DFT results

- Al1 Cu2 In1 O4 (P-3m1), -0.8% equibiaxial strain in (0001): MACE-MPA-0+D3(BJ) (machine-learned potential) (remark: without LO-TO splitting) ω_max(Γ) 735 1/cm
- GaBP2 (P3m1): revPBE direction-averaged hole mass m_h (harmonic mean) 0.319 m0, G_H 73.22 GPa, VRH Young's modulus 176.2 GPa, elastic modulus C11 190.1 GPa, elastic modulus C12 45.40 GPa
- tetragonal CsO2, -1% equibiaxial strain in (001): SCAN mean atomic volume 22 Å^3/atom; vs lab value: unstrained CsO2 (I4/mmm): volume = 24.55 Å³/atom (diffraction)
- NaCl-type MnTe: DFT (LDA) (remark: not the ground state) average DOS within approximately ±0.2 eV of the Fermi level 0.948 states/eV per atom, mean magnitude of the group velocity on the Fermi surface 4.699 10⁵ m/s, electron spin polarization in an energy window around E_F -48.40 %, maximum site-projected spin moment 3.559 μB; vs lab value: MnTe (NiAs type, P63/mmc): ordered moment = 5 μB (for Mn)
- Mo2 Nb2 S5 Se3, sheet, under an in-plane biaxial strain of +3%: revPBE average DOS within approximately ±0.2 eV of the Fermi level 0.501 states/eV per atom
- As1 I4 Tl1 (Cmmm): DFT (PBE) (remark: doubtful: it includes the strain energy of another functional's geometry) E_f -0.4 eV atom⁻¹
- SbGaP2 (P3m1): DFT (LDA) E_f 0.1 eV atom⁻¹
- LaCo2P2 (I4/mmm), on the lattice of LaCo2B2: DFT (PBE) mean nearest-neighbour (NN) spacing 2.300 Å, mean distance between the phosphorus site and the 4 closest atoms 2.151 Å